DFT results

According to PBEsol, trigonal Zr9O2N4 (space group P-3c1, trigonal) has a V/N of 14.1 A^3/atom.

At the r²SCANh level, Ga24GeSi7C8N24 (space group Cm) shows a V/N of 11.0 A^3/atom.

At the r2SCAN level, tetragonal ZrSc3O (space group P4/mmm, tetragonal) shows a V/N of 18.9 A^3/atom.

At the r²SCAN+rVV10 level, hexagonal CuHf5Sb3 (space group P6_3/mcm, hexagonal) shows a V/N of 19.8 A^3/atom.

According to r2SCAN, Zr3TiN4 (space group R-3m) has a V/N of 11.4 A^3/atom.

At the r2SCAN level, orthorhombic Pd2Mn (space group Cmmm, orthorhombic) shows a V/N of 14.8 A^3/atom.

At the r2SCAN level, rhombohedral ZrMgO3 (space group R-3, rhombohedral) shows a V/N of 11.6 A^3/atom.

According to r2SCAN, triclinic SnTa8Ti7C16 (space group P-1, triclinic) has a V/N of 10.8 A^3/atom.

At the r²SCAN0 level, orthorhombic Mg7Ca25O32 (space group Fmmm, orthorhombic) shows a V/N of 12.7 A^3/atom.

According to r²SCANh, SrMg7Zn8Si16As32 (space group I-4) has a V/N of 22.7 A^3/atom.

According to r2SCAN, tetragonal Ag3Y2 (space group I4/mmm, tetragonal) has a V/N of 22.3 A^3/atom.

According to r2SCAN, hexagonal Al3PtY3Ge2 (space group P-62m, hexagonal) has a V/N of 19.8 A^3/atom.

According to HSE06+D3, orthorhombic PdNa2Se2 (space group Cmc2_1, orthorhombic) has a V/N of 20.8 A^3/atom.

At the r2SCAN level, Zn7Be8RuS16 (space group P1) shows a V/N of 17.0 A^3/atom.

According to r2SCAN, monoclinic Mg7Si8O24 (space group C2/m, monoclinic) has a V/N of 11.6 A^3/atom.

According to r²SCANh, tetragonal ZnCuAgGeTe4 (space group I-4, tetragonal) has a V/N of 28.7 A^3/atom.

According to r2SCAN, rhombohedral SnRh3Sr2 (space group R-3m, rhombohedral) has a V/N of 20.6 A^3/atom.

At the HSE06 level, orthorhombic VTaO5 (space group Pnma, orthorhombic) shows a V/N of 16.3 A^3/atom. Experimentally, VTaO5 (Pnma) has a volume of 16.19 Å³/atom (diffraction).

According to r2SCAN, hexagonal Hf2Si (space group P6_3/mmc, hexagonal) has a V/N of 18.2 A^3/atom.

At the r²SCAN+U level, triclinic VMo7P16O56 (space group P-1, triclinic) shows a V/N of 12.9 A^3/atom.

According to r²SCANh, trigonal Pd8PbCa7Te8O48 (space group P-3, trigonal) has a V/N of 13.0 A^3/atom.

At the r²SCAN+rVV10 level, tetragonal SnCdNa2S4 (space group I-42m, tetragonal) shows a V/N of 26.3 A^3/atom.

At the r2SCAN level, orthorhombic GaBi3O6 (space group Cmc2_1, orthorhombic) shows a V/N of 15.4 A^3/atom.

According to r²SCAN+D4, α-MoHg2O4 has a V/N of 16.2 A^3/atom.